When rhombohedral K2NiC2O6 (R-3m) is calculated with r²SCAN+rVV10, the magnetic moment per atom is 0.00 μ_B/atom.

We ran r²SCAN+rVV10 on hexagonal rubidium vanadium fluoride RbVF3 (P6_3/mmc) and found that its ΔH_f is -3.10 eV/atom.

When cubic LuSF (P2_13) is calculated with DFT-PBE, the ΔH_f is -2.88 eV/atom.

We ran hybrid DFT (HSE06) on tetragonal Eu2ON (P4/mmm) and found that its ΔH_f is -1.73 eV/atom.

When Li2TeI6 (R-3) is calculated with optB86b-vdW, the crystallographic density D_x is 4.83 g/cc and the E_compound − E_competing phases is -30 meV atom⁻¹.

When La5Y2Rh3 (I213) is calculated with DFT (r2SCAN), the largest atomic magnetic moment is 0.09 μB, the J_s is 0.06 T, the magnitude of the spin polarisation P at the Fermi energy is 10 % and the E(lowest non-FM order) − E(FM) is 5 meV per magnetic atom.

When cubic intermetallic NaBaBi (F-43m) is calculated with DFT (r2SCAN), the volume per atom is 43.3 A^3/atom. In the lab, NaBaBi (P-62m) shows a volume of 36.16 Å³/atom (diffraction).

We ran r²SCAN+rVV10 on trigonal magnesium nickel iodide MgNiI2 (P3m1) and found that its calculated direct band gap is 0.96 eV.

When triclinic potassium strontium cobalt fluoride KSrCoF6 (P-1) is calculated with r²SCAN+U, the calculated E_g is 2.49 eV.

We ran r²SCAN+rVV10 on Ca2YInSe4 (Cmmm) and found that its ΔH_f is -1.89 eV/atom.

We ran HSEsol on orthorhombic strontium lutetium zinc oxide SrLu2ZnO5 (Immm) and found that its magnetic moment per atom is 0.00 μ_B/atom.

When monoclinic Be2B2PN5 (C2) is calculated with DFT (r2SCAN), the calculated E_g is 4.17 eV.

When monoclinic PdClF (P2_1/c) is calculated with DFT (r2SCAN), the calculated E_g is 0.32 eV.

When rhombohedral silver cobalt chromium sulfide AgCo3CrS5 (R3m) is calculated with DFT (r2SCAN), the ΔH_f is -0.57 eV/atom.

We ran DFT (r2SCAN) on rhombohedral molybdenum chromium boride MoCrB4 (R3m) and found that its magnetic moment per atom is 0.00 μ_B/atom.

When hexagonal intermetallic CePtSn (P6_3mc) is calculated with DFT (r2SCAN), the magnetic moment per atom is 0.00 μ_B/atom.